First-principles data

Compound  Functional  Calculated Eg [eV]  measured
ilmenite-type ZnSnO₃  HSE06  3.3  band gap = 3.7 eV (powder, optical absorption)